Simulation summary

WC predicts that rhombohedral Cu<sub>2</sub>IrNi<sub>2</sub> (space group R-3m, #166) has a N(E) within ~0.2 eV of E<sub>F</sub> of 1.029 states/eV per atom. DFT (r2SCAN) predicts that orthorhombic Ag<sub>4</sub>Bi (space group Ccce, #68) (P = 1 GPa) has a distance from silver to the furthest atom in its first coordination sphere of 2.947 angstrom and a volume strain ε<sub>V</sub> of -1.272 %. HSE06@PBE predicts that hexagonal perovskite Cl<sub>3</sub>CsMg (biaxial ε<sub>∥</sub> = -3.6%, (0001) plane) has a computed energy gap of 6.65 eV. In the lab, unstrained Cl3CsMg (P63/mmc) shows a band gap of 8.5 eV. SevenNet-0+D3(BJ) (machine-learned potential) predicts that rhombohedral GaIn<sub>2</sub>O<sub>6</sub>Sc (space group R-3, #148) (R-3 chemical order, 0% hetero-pairs) has a formation energy from the elements of -2.21 eV/atom. MACE-MPA-0 (machine-learned potential) gives orthorhombic BrCsI<sub>2</sub>Sn (space group Imma, #74) (chemically ordered, C2/m) a transverse elastic wave velocity in the polycrystal of 1.389 km/s and a Debye temperature (elastic) of 128.5 K. DFT-PBEsol gives hexagonal AuScSi (space group P-6m2, #187) (biaxial ε<sub>∥</sub> = -0.5%, (0001) plane) a mean atomic volume of 17.2 Å³ per atom. In the lab, unstrained AuScSi (P-6m2) shows a volume of 17.42 Å³/atom (diffraction). PBE+D3(BJ) gives triclinic AsO<sub>5</sub>V (space group P-1, #2) (biaxial ε<sub>∥</sub> = +1%, (001) plane) a mean atomic volume of 15.3 Å³ per atom. In the lab, unstrained AsO5V (P21/c) shows a volume of 11.92 Å³/atom (298 K, diffraction). RPBE predicts that rhombohedral CdMgSe<sub>2</sub> (space group R3m, #160) (same cell size and shape as MgZnSe<sub>2</sub>) has a lowest optical phonon frequency at Γ (imaginary shown as negative) of 35.33 cm⁻¹. WC predicts that rhombohedral MoRh (space group R-3m, #166) (biaxial ε<sub>∥</sub> = +2%, (0001) plane) has a N(E) within ~0.2 eV of E<sub>F</sub> of 0.917 states/eV per atom and an average Fermi velocity of 5.884 10⁵ m/s. DFT-PBE predicts that tetragonal Ba<sub>2</sub>NbO<sub>6</sub>Sn (space group P4/mmm, #123) (biaxial ε<sub>∥</sub> = +0.75%, (001) plane) has a N(E) within ~0.2 eV of E<sub>F</sub> of 0.112 states/eV per atom, a total energy per atom referenced to zero strain of 1.320 meV per atom and an average in-plane stress (tensile positive) of 2.083 GPa. HSE06@PBE gives rhombohedral AsAu<sub>3</sub>S<sub>3</sub> (space group R3c, #161) (same cell size and shape as Ag<sub>3</sub>AsS<sub>3</sub>) a computed energy gap of 1.99 eV. DFT-PBE gives monoclinic AlGaInP<sub>3</sub> (space group Cm, #8) (-4.5% [010] uniaxial strain) (remark: without LO-TO splitting) a highest-frequency Γ mode without LO–TO splitting of 427 cm⁻¹. DFT-PBEsol gives hawleyite (CdS) (+3% [001] uniaxial strain, lateral dimensions fixed) an average distance from each atom to its closest neighbor of 2.551 angstrom, a minimum first-shell distance around Cd of 2.551 angstrom and a distance from cadmium to the furthest atom in its first coordination sphere of 2.551 angstrom. SevenNet-l3i5+D3(BJ) (machine-learned potential) gives GeSiO4 (space group C2221) a formation energy from the elements of -2.21 eV/atom. DFT (r2SCAN) gives trigonal Ge<sub>2</sub>MgNi<sub>2</sub>O<sub>8</sub> (space group P-3c1, #165) a largest atomic spin magnetic moment of 1.960 μB. MACE-MPA-0+D3(BJ) (machine-learned potential) predicts that KLaTe2 (space group R-3m) has a mean atomic volume of 37.9 Å³ per atom. When it is measured, the volume is 38.36 Å³/atom (diffraction). DFT (r2SCAN) gives cubic AgCl<sub>6</sub>K<sub>2</sub>Lu (space group Fm-3m, #225) a mean atomic volume of 28.9 Å³ per atom. LAK predicts that Pb3SO6 (space group Cmcm) has an electron effective mass of 0.72 m₀. PBE0 gives tetragonal Ag<sub>6</sub>BrClCr<sub>2</sub>O<sub>8</sub> (space group P4mm, #99) a computed energy gap of 2.51 eV. CHGNet 0.3.0 (machine-learned potential) predicts that hexagonal CuGeIn<sub>2</sub>O<sub>6</sub> (space group P-6m2, #187) (biaxial ε<sub>∥</sub> = -1.2%, (0001) plane) has a total energy per atom referenced to zero strain of 1.321 meV per atom and an average in-plane stress (tensile positive) of -1.200 GPa. DFT-PBE gives monoclinic MgO<sub>5</sub>Zn<sub>4</sub> (space group Cm, #8) (biaxial ε<sub>∥</sub> = +1%, (100) plane) a hole conductivity effective mass (directional harmonic mean) of 0.569 m₀, a total energy per atom referenced to zero strain of 1.295 meV per atom and an average in-plane stress (tensile positive) of 1.829 GPa. hybrid DFT (HSE06) gives trigonal Cd<sub>6</sub>S<sub>3</sub>Se<sub>2</sub>Te (space group P3m1, #156) (biaxial ε<sub>∥</sub> = +1.5%, (0001) plane) a computed energy gap of 0.83 eV. DFT-PBEsol gives Nb8Ni2AlSi (space group P422) a computed energy gap of 0.00 eV. DFT-PBEsol predicts that B2 AuZn (space group Pm-3m, #221) has a N(E) within ~0.2 eV of E<sub>F</sub> of 0.238 states/eV per atom, an average Fermi velocity of 14.79 10⁵ m/s, a Hill-averaged shear modulus G<sub>H</sub> of 20.75 GPa, a polycrystalline Young's modulus (Hill) of 59.44 GPa, an elastic stiffness c11 of 150.0 GPa and an elastic stiffness c12 of 145.5 GPa. Experiment gives it a C11 of 147.4 GPa (single crystal, experiment) and a C12 of 126.3 GPa (single crystal, ultrasonic pulse echo).